crystal; space group; system; experiment; method; result
monoclinic NbAsP; C2/m; +2.4% shear strain between [001] and [010]; -; GGA-PBEsol; "elastic strain energy 3.265 meV/atom; shear stress 2.610 GPa"
LaTaO4; Cmc21; -; -; HSE; calculated VBM–CBM gap 5.05 eV
BaAg2Sn2; I4/mmm; +0.75% biaxial strain in the (100) plane; unstrained BaAg2Sn2 (I4/mmm): volume 26.26 Å³/atom (diffraction); TM; atomic volume 26.3 Å³ per atom
rhombohedral LuRhH6; R-3m; -; -; PET-OMat-S (machine-learned potential); atomic volume 7.9 Å³ per atom